Simulation summary

Within the study of a defect (r2SCAN, against HSE06's band edges), N on O's site in SrCu2O2 in I41/amd is found to have a defect formation energy (DFE) with E_F at the center of the band gap, under defect-favoring growth conditions of 3.10 eV.
RbAlTe2 in C2/c, monoclinic was studied in r2SCAN+rVV10, where its formation energy per atom equals -0.94 eV/atom.
Mg3V3O8 in R-3m was studied in DFT-r2SCAN, where its formation energy per atom equals -2.81 eV/atom.
Pb4O3Br2 in Ccce, orthorhombic was studied in HSE06+D3, where its V/N equals 22.9 Å3/atom.
Within DFT-HSE06, La4GaTe3 in P2/c, monoclinic is found to have a calculated band-gap energy of 0.00 eV.
Within r2SCAN+U, TlCa5Co2(SeO3)8 in C2, monoclinic (remark: the magnetic order is undecided) is found to have a maximum local moment m_max of 2.51 μB, a saturation magnetization of 0.11 T and an energy change from FM to the most stable non-FM ordering of 0.0 meV per magnetic atom.
Within DFT-r2SCAN, Na3V5O14 in P1, triclinic is found to have a calculated band-gap energy of 2.56 eV.
Y2Ir6Si in Fm-3m, cubic was studied in DFT-r2SCAN, where its calculated band-gap energy equals 0.00 eV.
YCdAsSe in C2/m, monoclinic was studied in r2SCAN+rVV10, where its ρ_calc equals 5.59 g/cm3, its decomposition energy (negative if stable) equals 51 meV/atom and its cohesive energy per atom equals 4.09 eV/atom.
Within DFT-HSE06, AlRuO3 in R32, rhombohedral is found to have a HSE06 bulk modulus of 268 GPa, a HSE06 shear modulus G of 147 GPa and a HSE06 Young's modulus of 372 GPa.
Within DFT-HSE06, Ca7Sc2O10 in Cmcm, orthorhombic is found to have a calculated E_g (direct) of 5.15 eV.
Within DFT-r2SCAN, BaAg2SiS4 in I-42m, tetragonal (elements: metals) (remark: another defect is cheaper) is found to have a lowest formation energy of an A_B + B_A antisite defect pair of 1.96 eV.
NiAs-type TiSb(10-10) surface was studied in RPBE, where its RPBE ΔE_ads(*H) equals -0.59 eV, its NH2 adsorption energy using the revised PBE functional of Hammer, Hansen and Nørskov equals -1.32 eV and its RPBE adsorption energy difference ΔE_H − ΔE_NH2 equals 0.73 eV.
Within DFT-r2SCAN, Zr3SnC2Sb in P2_1/m, monoclinic is found to have a V/N of 18.3 Å3/atom.
Within r2SCAN+rVV10, MgHg2 in P6_3/mmc, hexagonal is found to have an incompressibility of 51 GPa.
Bi4Sc4TiSn3O24 in Cmm2 was studied in r2SCAN+rVV10, where its ρ_calc equals 6.71 g/cm3, its decomposition energy (negative if stable) equals 35 meV/atom and its cohesive energy per atom equals 5.27 eV/atom.
Within PBEsol, at the excited state's structure, Gd3Al5O12 in Ia-3d is found to have a depth of the Ce³⁺ 5d level below the conduction band minimum of 0.59 eV.
Within HSE06+D3, WPO5F in P2_1/c, monoclinic is found to have a calculated E_g (direct) of 4.01 eV and a ρ_calc of 4.84 g/cm3.
LaLuO3 in R-3, rhombohedral was studied in DFT-HSE06, where its calculated E_g (direct) equals 4.92 eV, its bandgap calculated with spin–orbit coupling (SOC) equals 4.89 eV, its ρ_calc equals 7.49 g/cm3 and its decomposition energy (negative if stable) equals 40 meV/atom. Measurements on LaLuO3 (Pnma) find an optical gap of 5.6 eV (at an unstated temperature, on a single crystal). Measurements on LaLuO3 (perovskite, Pnma) find an optical gap of 5.6 eV.
Within DFT-r2SCAN, Zr2Mn3Al9 in Cmcm is found to have a V/N of 15.9 Å3/atom.
Within r2SCAN+rVV10, CsIn2GaSb2Te2 in I-4m2, tetragonal is found to have a magnetic moment per atom of 0.00 μB/atom.
Au2Ti6N5(10-113) surface in R-3m, rhombohedral (slab: large) was studied in DFT-r2SCAN, where its ΔE_F* (r2SCAN) equals -2.14 eV.
Within DFT-r2SCAN, Hf7WGa8Ge8 in Pm is found to have a V/N of 17.3 Å3/atom.
Within DFT-r2SCAN, Mg2Si2AsP3 in C2, monoclinic (remark: no self-trapped carrier was found) is found to have an E_ST(h⁺) of 0.00 eV.
Zn2Fe3RhO8 in R-3m, rhombohedral was studied in r2SCAN+U, where its ρ_calc equals 5.81 g/cm3 and its decomposition energy (negative if stable) equals -7 meV/atom.
Within DFT-PBEsol, NaTi5O4 in P-3m1, trigonal (compare: mixture) is found to have a PBEsol equilibrium volume of 11.26 Å3/atom and an energy of formation ΔE_f (GGA-PBEsol) of -2.145 eV/atom.
Within DFT-r2SCAN, BeZnP4 in P2_1/c, monoclinic is found to have a ρ_calc of 3.07 g/cm3, a decomposition energy (negative if stable) of 40 meV/atom and a cohesive energy per atom of 3.47 eV/atom.
Within DFT-HSE06, RbKLi2O2 in Pcca, orthorhombic is found to have a calculated band-gap energy of 4.13 eV.
Within r2SCAN+rVV10, RbLa4InTe4 in C2/m, monoclinic is found to have a magnetic moment per atom of 0.00 μB/atom.
Within HSEsol, Na8Mg9Al6SiP16 in P1 is found to have a ρ_calc of 2.21 g/cm3 and a decomposition energy (negative if stable) of -22 meV/atom.
B3ON2F in Cc was studied in r2SCAN+rVV10, where its magnetic moment per atom equals 0.00 μB/atom.
Li2H3IO6 in Cm, monoclinic was studied in DFT-HSE06, where its calculated E_g (direct) equals 4.75 eV.